{"formula": "RuO4", "sg": "I-42m", "xc": "HSE06+D3", "computed bandgap [eV]": 3.79}
{"formula": "Ga6P4SbAs", "sg": "C222", "xc": "HSE06", "computed bandgap [eV]": 1.52}
{"formula": "Hf3Sb4", "sg": "I4/mmm", "xc": "HSE06", "computed bandgap [eV]": 0.00}
{"formula": "As4Te5", "sg": "P21/m", "xc": "HSE12s", "computed bandgap [eV]": 1.34}
{"formula": "Hf2Fe7", "sg": "C2/m", "case": "+2.25% shear strain between [100] and [010]", "xc": "r2SCAN", "computed bandgap [eV]": 0.00}
{"formula": "ZrTe5", "sg": "Cmcm", "case": "biaxial ε∥ = -2%, (001) plane", "xc": "vdW-DF-C09", "computed bandgap [eV]": 0.00, "measured": "unstrained ZrTe5 (orthorhombic Cmcm): band gap = 0.01 eV (single crystal, 2 K, magneto-optical transmission)"}
{"formula": "LaMn2GeSi", "sg": "I4mm", "case": "nonmagnetic calculation", "xc": "PBEsol", "computed bandgap [eV]": 0.00}
{"formula": "CsAlAsH", "sg": "P3m1", "case": "biaxial ε∥ = +1.6%, (0001) plane", "xc": "HSE06", "computed bandgap [eV]": 2.49}